## ordered Ge₀.₇₅Sn₀.₂₅ [P6̄m2, #187]
PET-MAD-S 1.6 (machine-learned potential) results
volume: 26 Å³ per atom

## GeHfS [P4/nmm, #129]
DFT-PBEsol results
volume: 17 Å³ per atom
measured: volume 17.25 Å³/atom (diffraction)

## MnP-type GePt
SevenNet-0 (machine-learned potential) results
volume: 17 Å³ per atom
measured: volume 16.08 Å³/atom (diffraction)

## Al₂In₂N₃P [P3m1, #156]
DFT (r2SCAN) results
volume: 15 Å³ per atom

## tetragonal Si₂Y, -1.5% equibiaxial strain in (110)
SCAN+rVV10 results
volume: 19 Å³ per atom
measured: unstrained Si2Y (P6/mmm): volume 17.53 Å³/atom (diffraction)

## Al₂As₄Ga₅Sb₃ [R3m, #160], -0.5% equibiaxial strain in (101̄0)
DFT (r2SCAN) results
volume: 25 Å³ per atom

## C2BiO3 [C2/m], -1.6% biaxial strain in the (100) plane
MACE-MPA-0+D3(BJ) (machine-learned potential) results
volume: 14 Å³ per atom

## CdF₆NaSc [P3, #143]
DFT (r2SCAN) results
volume: 11 Å³ per atom

## O₆Pb₂TaZr [R3m, #160]
SevenNet-0 (machine-learned potential) results
volume: 14 Å³ per atom

## Au₂CuSc₃ [P4/mmm, #123]
DFT (r2SCAN) results
volume: 19 Å³ per atom

## Nb3Pd [Pm-3n]
mBEEF results
volume: 17 Å³ per atom

## Ge2Pb5C [Pmm2]
SOGGA results
volume: 25 Å³ per atom

## Au₃KNa₂PSb [R3m, #160]
revPBE0 results
volume: 26 Å³ per atom

## CaLa₃Pd₂Zn₄ [C2, #5]
HISS results
volume: 23 Å³ per atom

## HLi [R3m, #160], -4.5% equibiaxial strain in (0001)
hybrid DFT (HSE06) results
volume: 7 Å³ per atom
measured: unstrained HLi (Fm-3m): volume 8.16 Å³/atom (diffraction)

## BY [R3̄m, #166]
PET-OMAD-S (machine-learned potential) results
volume: 17 Å³ per atom